First-principles data

formula & symmetry & experiment & method & result \\
\hline
YV5Co3 & Pmm2 & - & r²SCAN & cell volume per atom 14.2 Å^3/atom \\
MgBeSi(210) surface & F-43m & - & r²SCAN & specific surface energy 1.15 J/m^2 \\
Fe5Si2S & P4/mmm & - & r²SCAN & site magnetic moment (max.) 2.91 μ_B; magnetic polarization J 0.00 T; absolute spin polarisation at the Fermi level 0.00 %; FM stabilisation energy against the most favourable competing order -15 meV per magnetic atom \\
ScZrS2(10-14) surface & R-3m & - & r2SCAN+rVV10 & specific surface energy 0.64 J/m^2 \\
ScZr3Fe2Ru2Sn4 & Pm & - & r²SCAN & magnetic moment per atom 0.00 Bohr magnetons per atom \\
CsAgBr2 & Cmcm & volume = 33.86 Å³/atom (diffraction) & the RPA on the volume (on r2SCAN's orbitals) & V0 (RPA) 33.07 Å^3/atom \\
SrZnTe2 & P21/m & - & r²SCAN & formation enthalpy -1.25 eV/atom \\
AuGaZrO4 & C2/m & - & r2SCAN+rVV10 & density 7.12 g/cm³; decomposition energy (negative if stable) 129 meV per atom; cohesive energy per atom 5.75 eV/atom \\